Calculated properties

crystal & space group & case & functional & remark & calculated widest gap near the Fermi level [eV] & calculated gap between filled and empty levels [eV] & observed \\
\hline
zinc-blende AlSb & - & neutral Vac_Al, 54-atom supercell & PBE+D4 & - & 1.043 & 0.000 & undoped AlSb (zincblende, F-43m): band gap 1.62 eV \\
Cd₂Zn₃S₅ & Cm, #8 & - & PW91 & - & 1.251 & 1.251 & - \\
GaAlN₂ & P3m1, #156 & neutral Vac_Ga, 36-atom supercell & PBE+D3(BJ) & - & 1.987 & 0.222 & - \\
TiSiO₄ & F4̄3m, #216 & neutral Vac_Si, 24-atom supercell & DFT-PBE & - & 3.556 & 0.000 & - \\
Cd₃Hg₂ZnTe₆ & P3m1, #156 & - & HSE06+D3(BJ) & - & 0.792 & 0.792 & - \\
YScInN₃ & P3m1, #156 & Hf_Sc, 1 out of 4 & DFT-PBE & - & 1.035 & 0.000 & - \\
AgCrSSe & R3m, #160 & P_Se, 1 out of 7 & DFT-PBE & - & 0.652 & 0.000 & - \\
Cs₂O & Pnnm, #58 & - & HSE06@PBE & - & 2.417 & 2.417 & Cs2O (R-3m): band gap 2.1 eV (n-type, approximate) \\
TeSe₅ & C2, #5 & I_Se (site 3 of 3), 1 out of 20 & PBE+D3 & - & 0.232 & 0.000 & - \\
GaS & - & As substituting for S in a sheet, under +1.2% of biaxial strain in its plane, 25% As & DFT (LDA) & - & 1.253 & 0.000 & - \\
W3MoSe6Te2 & Pmm2 & Sb substituting for Te, 1 in 4 & DFT-HSE06 & - & 0.800 & 0.000 & - \\
InCu7O4 & C2/m & - & DFT-PBE & - & 0.562 & 0.562 & - \\
Al₄PAs₃ & Cm, #8 & - & DFT-PBE & - & 1.375 & 1.375 & - \\
B2CSe & R3m & P substituting for Se, 1 in 7 & DFT-r2SCAN & doubtful: the moment doesn't fit the electron count, so bands are partly filled on this k-mesh & 0.419 & 0.000 & - \\
Ga₄Te₂SeS & P3m1, #156 & - & DFT-HSE06 & - & 0.594 & 0.594 & - \\
GeSi₅N₈ & I4̄, #82 & - & PBE0@PBE & - & 5.995 & 5.995 & - \\
rhombohedral CdTiO₃ & - & - & DFT-r2SCAN & - & 3.531 & 3.531 & CdTiO3 (R-3): band gap 3.98 eV (film, 125.07 nm, UV-Vis transmission) \\
Sc₃InN₄ & Pmmm, #47 & - & SCAN & - & 1.105 & 1.105 & - \\
parascandolaite (KMgF₃) & - & neutral Vac_K, 35-atom supercell & DFT-PBE & - & 7.356 & 0.000 & - \\
Bi₃SbS₃Te₃ & - & neutral Vac_S (next to 4 Bi and 2 Sb) in a sheet, 20-atom supercell & HSE06@PBE & - & 0.882 & 0.882 & - \\
Na₄Cl₃Br & Immm, #71 & Mg_Na (site 1 of 3), -0.75% equibiaxial strain parallel to (100), Mg doping level 12.5% & DFT-PBE & - & 4.123 & 0.000 & - \\
As₂Te₃ & - & sheet & HSE03 & - & 0.900 & 0.900 & - \\
YScIn₂N₄ & R3m, #160 & - & DFT-PBE & - & 1.113 & 1.113 & - \\
K₉Te₃H₂F & P3̄m1, #164 & Sb_Te (site 2 of 2), 1 out of 6 & PBE+D3 & - & 2.398 & 0.000 & - \\